DFT results

With HSE06, we obtain for InScAl2N4 [P3m1] a calculated direct gap Eg,dir of 2.679 eV.
With PBE, we obtain for Sc2AlN3 [P-3m1] (on the lattice of Sc2GaN3) a Hill-averaged shear modulus GH of 121.2 GPa, an E_Hill of 296.3 GPa, an elastic constant C11 of 368.8 GPa, an elastic constant C12 of 97.19 GPa and an elastic constant C13 of 64.41 GPa.
With PET-OMat-S (machine-learned potential), we obtain for Mg3SSe2 [I-4m2] (remark: without LO-TO splitting) a maximum zone-center phonon frequency (no LO-TO splitting) of 343 cm⁻¹.
Calculations on Mo₂WRu [Fm3̄m] (on the lattice of NbWMo2) with PBE yield an elastic constant C44 of 81.89 GPa, an intraband plasma frequency ωp (isotropic average) of 6.631 eV, a direction-averaged ρλ of 5.395 10⁻¹⁶ Ω m², a ν (Hill average) of 0.352, a polycrystalline longitudinal sound velocity of 5.056 km s⁻¹ and a transverse sound velocity vt of the polycrystalline aggregate of 2.414 km s⁻¹.
Calculations on Si₂CO₆ [C2] with PBE0@PBE yield a calculated direct gap Eg,dir of 9.417 eV.
With PET-OMat-S (machine-learned potential), we obtain for In₂Mn₃Re₃C₂ [Pmmm] (remark: not the ground state) a V/N of 14 Å3/atom.
Calculations on rock-salt silver(I) fluoride with PBEsol yield a V/N of 15 Å3/atom. Experimentally, it has a volume of 14.89 Å³/atom (diffraction).
Calculations on ordered Mg₀.₂₅Zn₀.₇₅O [Pm] with PBE yield a lattice constant a of 5.262 Å, a b of 3.292 Å, a cell length c of 5.677 Å, a mass density of 4.804 g/cm3, an average nearest-neighbor distance of 1.993 Å and a conventional unit cell angle β of 90.00 degrees.
With PBE, we obtain for zinc-blende GaAs [F-43m] (-0.8% biaxial strain in the (001) plane) (remark: without LO-TO splitting) a maximum zone-center phonon frequency (no LO-TO splitting) of 256 cm⁻¹. Measurements on unstrained GaAs (F-43m) find a highest zone-centre phonon of 267.5 cm⁻¹ (zone-centre TO phonon).
Calculations on V₂Ta₅C₆Si [R3m] (+1% biaxial strain in the (0001) plane) with PBEsol yield a near-Fermi-level density of states (DOS, window half-width ≈ 0.4 eV) of 0.468 states/eV per atom, a strain energy of 3.531 meV per atom and an avg. in-plane stress (+ = tension) of 5.115 GPa.
With LDA (VWN), we obtain for Pd₂LaGe₂ [I4/mmm] a near-Fermi-level density of states (DOS, window half-width ≈ 0.2 eV) of 0.582 states/eV per atom.
With PBE+D3(BJ), we obtain for demicheleite-(Cl) (bismuth sulfochloride) [Pnma] (+3% uniaxial strain along [010]) a longest S bond length in the first coordination shell of 2.734 Å and a mean ε_trans of -1.154 %.